Simulation summary

Crystal	Symmetry	System	Functional	Remark	Result	experiment
monoclinic Ga₄Pt₂Zn₃	C2/m, monoclinic	-	r2SCAN	-	mass density 10.05 g/cm³; mean distance to the closest neighbouring atom 2.578 Å; lattice constant a 7.765 Å; b-axis lattice constant 4.479 Å; lattice parameter c 8.635 Å; cell angle beta (conventional cell) 107.8 deg	-
monoclinic CF₂OS	P2₁/c, monoclinic	-	r²SCAN+D3(BJ)	-	heat of formation -1.15 eV/atom	-
orthorhombic CoTa	Immm, orthorhombic	-	PET-OMat-S (machine-learned potential)	-	heat of formation -0.19 eV/atom	-
monoclinic MoWY₂Si₂C	Cm, monoclinic	-	PET-OMAD-S (machine-learned potential)	without LO-TO splitting	highest phonon wavenumber at q = 0 (without LO–TO splitting) 751 cm^-1	-
rock-salt YN	Fm-3m	+1.6% biaxial strain in the (110) plane, other dimensions held	HSE06	-	mean distance to the closest neighbouring atom 2.458 Å; shortest Y nearest-neighbour distance 2.458 Å; longest Y bond length in the first coordination shell 2.478 Å	-
orthorhombic TaY₃O₇	Cmcm, orthorhombic	-	r²SCANh	-	theoretical minimum direct band gap 4.962 eV	-
orthorhombic Ga₂Cu₃Ag₃	Pmmm, orthorhombic	with the lattice vectors of Pd₃Cu₃Ga₂	BEEF-vdW	-	density of states N(E) averaged over approximately EF ± 0.2 eV 0.285 states/eV per atom	-
tetragonal In₃Ta₂	P4/m, tetragonal	-	r2SCAN	-	theoretical E_gap 0.00 eV	-
rhombohedral Co₃Al₃Ti₂	R3̄m, rhombohedral	with the lattice vectors of Ti₂Al₃Pt₃	BEEF-vdW	doubtful: the average over energy may be far from the value at the Fermi level itself, and can even change the other way	density of states N(E) averaged over approximately EF ± 0.4 eV 1.031 states/eV per atom	-
hexagonal AuCaAs	P6̄m2, hexagonal	uniaxial strain ∥ [11̄00]: -1.2%	r2SCAN	-	R(589 nm) 41.27 %; index of refraction at 589 nm 3.889; k (589 nm) 1.608; index of refraction at 193 nm 1.597; k (193 nm) 1.434	-
rhombohedral Ni₃IrV₄	R3̄m, rhombohedral	-	MACE-MPA-0 (machine-learned potential)	-	heat of formation -0.12 eV/atom	-
orthorhombic FeV	Imma, orthorhombic	-	PBEsol	-	net magnetic moment μ 0.38 Bohr magnetons per atom	FeV (Pm-3m): net moment 0.41 μB/atom (roughly)
tetragonal CuKCsBrCl₆	P4₂/mmc, tetragonal	-	HSE06	-	theoretical E_gap 1.49 eV	-
K3Ag2AuAs2	C2/m	-	PBEsol	-	cell volume per atom 26.7 A^3/atom	-
orthorhombic Rh₂UGe₂	Fmmm, orthorhombic	-	LDA	-	density of states N(E) averaged over approximately EF ± 0.4 eV 1.722 states/eV per atom; maximum atom-resolved spin moment 1.867 Bohr magnetons	-
orthorhombic AlGaPAs	Pmm2, orthorhombic	(001) plane strained biaxially by -1%	PBEsol	-	longest As bond length in the first coordination shell 2.431 Å; out-of-plane strain normal to (001) 0.957 %	-